Computed values

La2Ni4GaAl3 (space group P-4m2, no. 115) (same cell size and shape as La2Pt4GaAl3) was studied in DFT (PBEsol), where its mean distance to the nearest neighbour equals 2.655 Å and its mean distance from the Ni site to its first shell of neighbours equals 2.510 Å.
Ta3Pd2PtIn3 (space group P-62m, no. 189) was studied in DFT-LDA, where its calculated band gap equals 0.00 eV.
Within DFT (PBEsol), LaSH (space group P-6m2, no. 187) is found to have a hole mass (harmonic mean over directions) of 0.405 m_e, a shear modulus (Hill average) of 54.54 GPa, a Young's modulus (Hill average) of 135.3 GPa, an elastic constant C11 of 171.7 GPa and an elastic constant C12 of 61.83 GPa.
NiF3 (space group Pm-3m) was studied in LDA+U (remark: doubtful), where its net magnetic moment equals 0.25 μB per atom.
Within WC, ZnInAsSe (space group R3m, no. 160) (biaxial ε_∥ = +3%, (0001) plane) is found to have a volume of 26.4 Å³ per atom.
Within HSE03, TaIr (space group Cmcm, no. 63) is found to have a volume of 16.3 Å³ per atom. When TaIr (Pmma) is measured, the volume is 15.47 Å³/atom (diffraction).
Within DFT (PBEsol), MoMn3Pd12 (space group P4/mmm, no. 123) (at p = 6 GPa) is found to have a calculated band gap of 0.00 eV.
W2AlC (space group P6_3/mmc, no. 194) (strained +1.12% in shear between [11-20] and [0001]) was studied in HSE06 hybrid DFT, where its calculated band gap equals 0.00 eV.
Cu3SbSe4 (space group I-42m) (+2% uniaxial strain along [001]) was studied in HSE06 hybrid DFT, where its density of states within about 0.2 eV of the Fermi level equals 0.061 states/eV per atom.
La2AgSb2O (space group C2/m, no. 12) was studied in SevenNet-0 (machine-learned potential), where its shear modulus (Hill average) equals 17.12 GPa, its Young's modulus (Hill average) equals 46.20 GPa, its Poisson's ratio (Hill average) equals 0.350, its longitudinal speed of sound in a polycrystal equals 3.306 km/s, its transverse speed of sound in a polycrystal equals 1.589 km/s and its elastic Debye temperature equals 178.8 K.
PbZn4Se5 (space group I4/mmm, no. 139) was studied in r2SCAN meta-GGA, where its formation energy equals -0.46 eV per atom.
Ba2Sc3GaO8 (space group P3, no. 143) was studied in HSE06 hybrid DFT, where its volume equals 18.4 Å³ per atom.
ZrSn2S4Se2 (space group Cm) (+2.4% uniaxial strain along [010]) was studied in rev-vdW-DF2, where its volume equals 24.5 Å³ per atom.
Ag7Cu2 (space group I4/mmm, no. 139) was studied in DFT (PBEsol), where its formation energy equals 0.04 eV per atom.
TiV2Co (space group Immm, no. 71) was studied in HSE06 hybrid DFT, where its volume equals 12.9 Å³ per atom.
Ba2TiSnS6 (space group P4mm, no. 99) ((001) plane strained biaxially by -2.4%, remaining dimensions unchanged) was studied in DFT (PBEsol), where its density of states within about 0.2 eV of the Fermi level equals 0.236 states/eV per atom.
LiCuIn2Se4 (space group I-42m, no. 121) was studied in MACE-MPA-0 (machine-learned potential), where its formation energy equals -0.66 eV per atom.
Within HSE06 hybrid DFT, MgNi2O3 (space group Cmmm, no. 65) (remark: doubtful: the run may have ended in a false, metastable or unconverged electronic or spin state) is found to have a largest spin moment on one atom of 0.002 μB.
Within DFT (PBEsol), Mo4Mn5CrCo2 (space group C2/m, no. 12) is found to have an elastic Debye temperature of 564.2 K.
ZrPd2Sb (space group P63/mmc) (on the lattice of ZrNi2Sb) was studied in PET-OMat-S (machine-learned potential), where its bulk modulus equals 298 GPa.
WNi2Si3 (space group Pmc2_1, no. 26) (biaxial ε_∥ = -0.75%, (100) plane) was studied in SCAN+rVV10, where its calculated band gap equals 0.00 eV.
Within rMS-RPBEl, Fe4PtAl5 (space group P4/mmm, no. 123) is found to have a net magnetic moment of 0.16 μB per atom.
Within PET-MAD-S 1.6 (machine-learned potential), W3Ta7 (space group C2/m) is found to have a volume of 17.3 Å³ per atom.
ScInO3 (space group P2/m, no. 10) was studied in DFT (PBEsol), where its mean electron effective mass equals 0.56 electron masses.
Within r2SCAN+rVV10, C2H9N4O4Sb (space group Cc, no. 9) is found to have a formation energy of -0.66 eV per atom.
Within rev-vdW-DF2, zirconium trisulfide (space group Cmcm, no. 63) (at p = 1.5 GPa) (remark: doubtful) is found to have a hole mass (harmonic mean over directions) of 1.841 m_e. As measured, ZrS3 (P21/m) at ambient pressure has a hole mass of 0.87 m_e (along b, nano-ARPES).
MgMnTeO6 (space group P312, no. 149) was studied in DFT (PBEsol) (remark: not the ground state), where its lattice constant a equals 4.972 Å, its lattice constant c equals 4.528 Å, its density equals 5.188 g/cm³, its mean distance to the nearest neighbour equals 1.926 Å, its shortest distance from Mg to its first shell of neighbours equals 2.148 Å and its longest distance from Mg to its first shell of neighbours equals 2.148 Å.
Zn2Hg3Te5 (space group I-4m2, no. 119) was studied in DFT-LDA, where its formation energy equals -0.15 eV per atom.
tin disulfide (space group R-3m, no. 166) was studied in rev-vdW-DF2, where its calculated band gap equals 0.85 eV. When SnS2 (P-3m1) is measured, the band gap is 2.17 eV.
Within r2SCAN meta-GGA, inverse Heusler Mn2CoSi (space group F-43m) is found to have a net magnetic moment of 1.94 μB per atom.
Nb6MoRu (space group Pmmm) was studied in r2SCAN meta-GGA, where its density of states within about 0.4 eV of the Fermi level equals 0.713 states/eV per atom and its energy relative to the I4/mmm order equals 0.899 meV/atom.
Y6Au4AlGa (space group Cmmm, no. 65) was studied in r2SCAN meta-GGA, where its volume equals 23.1 Å³ per atom.